crystal  symmetry  case  functional  remark  result  experiment
VTa₂  P4/nmm  with the lattice vectors of Ta₂Mo  GAM  -  electronic density of states near the Fermi level (within about 0.2 eV) 1.527 states/eV per atom  -
WIrCu  P4/nmm  -  PBEsol  -  B0 265 GPa  -
BiBa₂I  R3̄m  -  PET-OMAD-S (machine-learned potential)  -  B0 19 GPa  -
Ti3TaSn2  P-3m1  -  WC  -  V/N 18 Å³/atom  -
Y₂Ge₂O₇ (yttrium digermanate)  P2₁/m  -  HSE06+BSE  -  n(589 nm) with excitonic effects 1.920  Y2Ge2O7 (P41212): refractive index 1.84
ordered PdS₀.₅Se₀.₅  P4̄m2  -  PET-OMAD-S (machine-learned potential)  without LO-TO splitting  maximum zone-center phonon frequency (no LO-TO splitting) 387 1/cm  -
ordered Mg₀.₂Cd₀.₄Zn₀.₄O  Imm2  -  r²SCAN  -  D_calc 5.684 g/cm³; average distance from each atom to its closest neighbor 2.022 Å; a-axis length 3.338 Å; lattice parameter b 3.345 Å; unit-cell edge length c 24.06 Å; mean bond length between the O site and its 4 nearest neighbours 2.063 Å  -
PdPtMgSi  F4̄3m  -  HSE06  -  electronic density of states near the Fermi level (within about 0.2 eV) 0.305 states/eV per atom; mean magnitude of the group velocity on the Fermi surface 10.44 10⁵ m/s; G_VRH 27.98 GPa; Young's modulus (Voigt–Reuss–Hill average) 79.35 GPa; elastic stiffness c11 187.9 GPa; elastic stiffness c12 147.9 GPa  -
Sn₂ZrCaO₇  C2  -  rigid-ion Morse (force field)  -  V/N 15 Å³/atom  -
CoMo  P4/mmm  -  SOGGA  -  V/N 12 Å³/atom  -
PdTa  P4/nmm  +1.6% strain along the [100] axis, no transverse cell relaxation  MS-B86bl  -  electronic density of states near the Fermi level (within about 0.2 eV) 0.516 states/eV per atom; mean magnitude of the group velocity on the Fermi surface 4.672 10⁵ m/s; E(ε) − E(0) 3.519 meV atom⁻¹; σ_uniaxial (tensile > 0) 4.343 GPa  -
BaZnO₂ (barium zinc oxide)  Cmcm  +3% (010) biaxial strain  PET-OMAD-S (machine-learned potential)  -  V/N 16 Å³/atom  unstrained BaZnO2 (P3121): volume 16.84 Å³/atom (diffraction)
ordered BaSr₀.₅Ca₃.₅Cd  I4mm  -  PET-OMat-S (machine-learned potential)  without LO-TO splitting  maximum zone-center phonon frequency (no LO-TO splitting) 151 1/cm  -
AuNi₂Lu₃  P4/mmm  -  HSE06  -  computed Eg 0.0 eV  -
VCsOBr₃Cl  P1  with the lattice vectors of RbVOBr₃Cl  r²SCAN+rVV10  without LO-TO splitting  maximum zone-center phonon frequency (no LO-TO splitting) 1020 1/cm  -
InK₄I₃Br₂  C2/m  -  PBEsol  -  V/N 39 Å³/atom  -
Be₂C₃  Pnnm  -  GLLB-SC  -  computed Eg (direct) 3.105 eV  -
Y2O2Se  P-3m1  -3% uniaxial strain along [11-20], other dimensions held  HSE06  -  computed Eg (direct) 3.349 eV  -
AgGaCl4  I-4  -  HSE06  -  computed Eg (direct) 4.985 eV  -
IrRbAgKH₆  F4̄3m  -  r²SCAN  -  D_calc 5.208 g/cm³; average distance from each atom to its closest neighbor 1.983 Å; a-axis length 8.190 Å; mean bond length between the Ag site and its 12 nearest neighbours 2.923 Å  -
GaHgBr₄  P1̄  at 6 gigapascals  optB88-vdW  without LO-TO splitting  maximum zone-center phonon frequency (no LO-TO splitting) 297 1/cm  -
PbCaSr₂Te₄  P2/m  +1.5% strain along the [001] axis, no transverse cell relaxation  RS-DDH  -  computed Eg (direct) 2.934 eV  -
Sb₄Al₃PAs₆  R3m  -  MACE-MPA-0 (machine-learned potential)  without LO-TO splitting  maximum zone-center phonon frequency (no LO-TO splitting) 431 1/cm  -
YVO₄ (yttrium vanadate)  I4₁/amd  uniaxial strain ∥ [001]: +1%  r²SCAN  -  E(ε) − E(0) 1.022 meV atom⁻¹; σ_uniaxial (tensile > 0) 2.567 GPa  -
ordered GaP₀.₆As₀.₄  Imm2  -  PBEsol  doubtful  average electronic part of the relative permittivity 11.75; direction-averaged lattice contribution to the thermal conductivity at 300 K 30.99 W m-1 K-1; isotopically pure lattice thermal conductivity κ_pure at 300 K, averaged over x, y and z 31.75 W m-1 K-1; direction-averaged n(0) 3.428  -
Ag₂AuPd₅  P2/m  -  PET-OMat-S (machine-learned potential)  -  V/N 16 Å³/atom  -
ZnCs₂F₅  P4/mmm  +1% (001) biaxial strain  r²SCAN+SOC  -  E(ε) − E(0) 0.423 meV atom⁻¹; half-trace of the in-plane stress tensor (compression negative) 0.299 GPa  -
In₆P₃AsSb₂  P3m1  uniaxial strain ∥ [11̄00]: -0.5%  PET-OMat-S (machine-learned potential)  -  V/N 30 Å³/atom  -
Cd₇Se₄Te₃  R3m  -  MACE-MPA-0 (machine-learned potential)  -  V/N 26 Å³/atom  -
C₆N₆O₃  P6₃/m  -  rVV10  without LO-TO splitting  maximum zone-center phonon frequency (no LO-TO splitting) 2168 1/cm  -
NaAgF2  P63/mmc  -  HSE06  doubtful  mh* (harmonic average over directions) 8.249 m₀  -
Ta₂O₅ (ditantalum pentoxide)  Pmmn  uniaxial strain ∥ [001]: -1%  LDA  -  computed Eg 2.1 eV  unstrained Ta2O5 (phase not stated): band gap 4.2 eV (300 K)